DFT results

Crystal & Space group & Theory & Result & experiment \\
\hline
Mg2In2Se5 & P-3m1 & Boltzmann equation in r2SCAN+rVV10 & wave-like tunneling fraction of the lattice thermal conductivity at room temperature from the Boltzmann transport equation with r2SCAN 4.00 %; average relative linewidth ⟨Γ/ω⟩ at room temperature from the r2SCAN phonon Boltzmann equation 3.50 % & - \\
CuGaSeS & I212121 & Boltzmann equation in r2SCAN & wave-like tunneling fraction of the lattice thermal conductivity at room temperature from the Boltzmann transport equation with r2SCAN 1.69 %; ratio of largest to smallest principal lattice thermal conductivity at room temperature from the phonon Boltzmann equation at the r²SCAN level 1.05; lowest directional κ$_{L}$ at room temperature (r2SCAN) 6.92 W/(m·K); average relative linewidth ⟨Γ/ω⟩ at room temperature from the r2SCAN phonon Boltzmann equation 2.29 %; r2SCAN BTE lattice thermal conductivity at room temperature, averaged over x, y and z 7.11 W/(m·K) & - \\
CuAlTeS & I2$_{1}$2$_{1}$2$_{1}$, no. 24 & Boltzmann equation in r2SCAN & wave-like tunneling fraction of the lattice thermal conductivity at room temperature from the Boltzmann transport equation with r2SCAN 2.82 %; ratio of largest to smallest principal lattice thermal conductivity at room temperature from the phonon Boltzmann equation at the r²SCAN level 1.04; lowest directional κ$_{L}$ at room temperature (r2SCAN) 3.86 W/(m·K); average relative linewidth ⟨Γ/ω⟩ at room temperature from the r2SCAN phonon Boltzmann equation 3.86 %; r2SCAN BTE lattice thermal conductivity at room temperature, averaged over x, y and z 3.93 W/(m·K) & - \\
IrSb$_{6}$O$_{12}$ & R$\bar{3}$, no. 148 & Boltzmann equation in r2SCAN+rVV10 & wave-like tunneling fraction of the lattice thermal conductivity at room temperature from the Boltzmann transport equation with r2SCAN 10.00 %; average relative linewidth ⟨Γ/ω⟩ at room temperature from the r2SCAN phonon Boltzmann equation 2.00 % & - \\
Rb$_{2}$ZnSnTe$_{4}$ & I$\bar{4}$2m, no. 121 & Boltzmann equation in r2SCAN+rVV10 & wave-like tunneling fraction of the lattice thermal conductivity at room temperature from the Boltzmann transport equation with r2SCAN 5.98 %; ratio of largest to smallest principal lattice thermal conductivity at room temperature from the phonon Boltzmann equation at the r²SCAN level 2.09; lowest principal lattice thermal conductivity at room temperature from the phonon Boltzmann equation with r2SCAN force constants 0.97 W/(m·K); average relative linewidth ⟨Γ/ω⟩ at room temperature from the r2SCAN phonon Boltzmann equation 2.22 %; r2SCAN BTE lattice thermal conductivity at room temperature, averaged over x, y and z 1.32 W/(m·K) & - \\
ZnInAsTe & R3m, no. 160 & Boltzmann equation in r2SCAN+rVV10 & wave-like tunneling fraction of the lattice thermal conductivity at room temperature from the Boltzmann transport equation with r2SCAN 0.57 %; ratio of largest to smallest principal lattice thermal conductivity at room temperature from the phonon Boltzmann equation at the r²SCAN level 1.25; lowest principal lattice thermal conductivity at room temperature from the phonon Boltzmann equation with r2SCAN force constants 10.54 W/(m·K); average relative linewidth ⟨Γ/ω⟩ at room temperature from the r2SCAN phonon Boltzmann equation 1.57 %; r2SCAN BTE lattice thermal conductivity at room temperature, averaged over x, y and z 12.32 W/(m·K) & - \\
olivine-type Ca$_{2}$SiS$_{4}$ & - & Boltzmann equation in r2SCAN & wave-like tunneling fraction of the lattice thermal conductivity at room temperature from the Boltzmann transport equation with r2SCAN 8.20 %; ratio of largest to smallest principal lattice thermal conductivity at room temperature from the phonon Boltzmann equation at the r²SCAN level 1.94; lowest directional κ$_{L}$ at room temperature (r2SCAN) 2.63 W/(m·K); average relative linewidth ⟨Γ/ω⟩ at room temperature from the r2SCAN phonon Boltzmann equation 1.40 %; r2SCAN BTE lattice thermal conductivity at room temperature, averaged over x, y and z 3.85 W/(m·K) & - \\
MgCu₂SiTe₄ & I-42m & Boltzmann equation in r2SCAN & wave-like tunneling fraction of the lattice thermal conductivity at room temperature from the Boltzmann transport equation with r2SCAN 1.11 %; ratio of largest to smallest principal lattice thermal conductivity at room temperature from the phonon Boltzmann equation at the r²SCAN level 1.27; lowest directional κ$_{L}$ at room temperature (r2SCAN) 5.23 W/(m·K); average relative linewidth ⟨Γ/ω⟩ at room temperature from the r2SCAN phonon Boltzmann equation 1.23 %; r2SCAN BTE lattice thermal conductivity at room temperature, averaged over x, y and z 6.15 W/(m·K) & - \\
Ga$_{4}$Sb$_{2}$O$_{9}$ & Pbam, no. 55 & Boltzmann equation in r2SCAN & wave-like tunneling fraction of the lattice thermal conductivity at room temperature from the Boltzmann transport equation with r2SCAN 11.70 %; ratio of largest to smallest principal lattice thermal conductivity at room temperature from the phonon Boltzmann equation at the r²SCAN level 1.35; lowest directional κ$_{L}$ at room temperature (r2SCAN) 3.59 W/(m·K); average relative linewidth ⟨Γ/ω⟩ at room temperature from the r2SCAN phonon Boltzmann equation 3.47 %; r2SCAN BTE lattice thermal conductivity at room temperature, averaged over x, y and z 4.29 W/(m·K) & - \\
zinc-blende ZnS & F-43m & Boltzmann equation in r2SCAN+rVV10 & wave-like tunneling fraction of the lattice thermal conductivity at room temperature from the Boltzmann transport equation with r2SCAN 1.14 %; ratio of largest to smallest principal lattice thermal conductivity at room temperature from the phonon Boltzmann equation at the r²SCAN level 1.00; lowest principal lattice thermal conductivity at room temperature from the phonon Boltzmann equation with r2SCAN force constants 38.61 W/(m·K); average relative linewidth ⟨Γ/ω⟩ at room temperature from the r2SCAN phonon Boltzmann equation 1.53 %; direction-averaged lattice thermal conductivity κ$_{L}$ at room temperature from dispersion-corrected r2SCAN 38.6 W/(m·K) & thermal conductivity 18.6 W/(m K) (polycrystal, 99.99% dense, 300 K, steady-state longitudinal heat flow) \\
PdTeBr$_{2}$ & P$\bar{1}$, no. 2 & Boltzmann equation in r2SCAN+rVV10 & wave-like tunneling fraction of the lattice thermal conductivity at room temperature from the Boltzmann transport equation with r2SCAN 5.00 %; ratio of largest to smallest principal lattice thermal conductivity at room temperature from the phonon Boltzmann equation at the r²SCAN level 3.60; minimum over directions of the lattice thermal conductivity (LTC) at room temperature using r²SCAN with a dispersion correction 0.72 W/(m·K); average frequency-normalised phonon broadening at room temperature from r2SCAN including dispersion interactions 2.0 %; r2SCAN BTE lattice thermal conductivity at room temperature, averaged over x, y and z 1.62 W/(m·K) & - \\
Bi2SeS2 & R-3m & Boltzmann equation in r2SCAN+rVV10 & wave-like tunneling fraction of the lattice thermal conductivity at room temperature from the Boltzmann transport equation with r2SCAN 6.01 %; ratio of largest to smallest principal lattice thermal conductivity at room temperature from the phonon Boltzmann equation at the r²SCAN level 3.33; lowest principal lattice thermal conductivity at room temperature from the phonon Boltzmann equation with r2SCAN force constants 0.94 W/(m·K); average relative linewidth ⟨Γ/ω⟩ at room temperature from the r2SCAN phonon Boltzmann equation 3.50 %; r2SCAN BTE lattice thermal conductivity at room temperature, averaged over x, y and z 2.39 W/(m·K) & Bi2SeS2 (Pnma): thermal conductivity 0.72 W/(m K) (polycrystal, 98% dense, 295 K, less the electrons' part, laser flash) \\